DFT results

## tetragonal PbVO3
SCAN results
net moment: 0.00 μB/atom

## thiogallate-type cadmium aluminum selenide, (001) biaxial strain, ε = +0.8%
TASK results
calculated band gap: 3.66 eV
experiment: CdAl2Se4 (I-4): optical gap = 2.95 eV (assuming a direct transition, at room temperature, by optical transmittance and reflectance, on a single crystal)

## KScF4 (potassium tetrafluoroscandate) [I-4m2]
PBEsol results
hole mass (harmonic mean over directions): 3.762 m_e

## CuIn5Se8 [F-43m]
optB88-vdW results
volume: 26.8 Å³/atom

## InGaY2N4 [Pm]
MACE-MPA-0 (machine-learned potential) results
remark: without LO-TO splitting
top optical phonon: 582 cm-1

## Cr2As [P4/nmm], +1% biaxial strain in the (001) plane
PBE results
remark: doubtful
net moment: 0.00 μB/atom

## Y6GaAlN8 [C2/m]
PBE results
remark: doubtful: it includes the strain energy of another functional's geometry
energy of formation: -1.33 eV/atom

## NaNbO3 (sodium niobate) [Amm2], under uniaxial strain of -1% in the [010] direction
WC results
remark: doubtful
hole mass (harmonic mean over directions): 1.594 m_e

## cubic rhenium trioxide, R-3c symmetry prior to optimization
LDA results
energy of formation: -1.95 eV/atom
experiment: formation enthalpy = -605.4 kJ/mol

## alpha-germanium telluride, +2.4% strain along [0001], no Poisson relaxation
RPBE results
lowest optical phonon at the zone centre (negative if imaginary): 109.9 cm⁻¹

## GeSc2SeTe3 [Imm2], (100) biaxial strain, ε = +4.5%
AM05 results
hole mass (harmonic mean over directions): 0.262 m_e

## EuSr3Ta2O9 [P-3m1]
PBE+U results
largest spin moment on one atom: 6.690 μB

## Te3O5Se4 [Amm2]
HSE06 results
calculated band gap: 0.00 eV

## Ba2TiZrO6 [P4/mmm]
HSE06+D3(BJ) results
calculated band gap: 3.75 eV
experiment: Ba2TiZrO6 (alloy, Pm-3m): band gap = 3.3 eV (diffuse reflectance)

## GeSiO4 [Cmmm], +2% strain along [100], no Poisson relaxation
HSE06@PBE results
calculated smallest direct gap: 4.427 eV

## In6AlBN2P6 [Imm2], under uniaxial strain of +1.5% in the [010] direction
PBE results
volume: 21.0 Å³/atom

## TiCo2Be [Fm-3m]
r2SCAN results
remark: doubtful
density of states within about 0.2 eV of the Fermi level: 0.110 states/eV per atom

## Fe7Co5Ni2 [Cmmm]
MEAM (force field) results
lowest optical phonon at the zone centre (negative if imaginary): 23.38 cm⁻¹

## Sn3S2Se [P-3m1], same cell size and shape as Pb3S2Se
RPBE+SOC results
remark: doubtful: the gap is so narrow that the bands may be crossed or inverted
calculated band gap: 0.13 eV

## In2AlP3 [Cc]
HSE03 results
calculated band gap: 2.09 eV

## PbTiO3 (PTO) [I4/mcm]
r2SCAN results
mean electronic relative permittivity: 7.593
long-wavelength refractive index (mean over directions): 2.756
experiment: PbTiO3 (P4mm): electronic permittivity = 7 (300 K), refractive index = 2.668 (ceramic, at 633 nm)

## LuScO2Br2 [P4mm]
SevenNet-l3i5+D3(BJ) (machine-learned potential) results
elastic constant C44: 9.87 GPa
Poisson's ratio (Hill average): 0.271

## cubic perovskite cesium tin bromide
PBE results
calculated band gap: 0.34 eV

## CdInGaTe4 [P222]
r2SCAN results
energy of formation: -0.48 eV/atom

## Cs2PbSnI6 [P4/m], at 2 GPa
HSE06@PBE results
calculated band gap: 0.58 eV
experiment: Cs2PbSnI6 (alloy, Pnma): band gap = 1.35 eV (film, optical absorption onset)

## LiFeNb2O6 [Pmm2], at 8 GPa
PBEsol results
net moment: 0.31 μB/atom

## Sn2AsF [Pmn21], at 1 GPa
GW (G0W0@PBEsol) results
calculated smallest direct gap: 0.996 eV

## CuCoGeO4 [Imma]
PBE+U results
net moment: 0.29 μB/atom

## Be5Pd [F-43m]
CHGNet 0.3.0 (machine-learned potential) results
shear modulus (Hill average): 47.87 GPa
Young's modulus (Hill average): 126.0 GPa
elastic constant C11: 177.1 GPa
elastic constant C12: 82.75 GPa
elastic constant C44: 48.33 GPa
Poisson's ratio (Hill average): 0.316

## Zr3Nb3C4 [P3m1]
MACE-MPA-0 (machine-learned potential) results
lowest optical phonon at the zone centre (negative if imaginary): -69.38 cm⁻¹

## antiperovskite Ni3InN
rSCAN results
remark: doubtful: it includes the strain energy of another functional's geometry
energy of formation: -0.13 eV/atom

## Ga4N3P [P3m1]
PBE+D3(BJ) results
remark: doubtful: the cell may not be fully relaxed
energy of formation: 0.02 eV/atom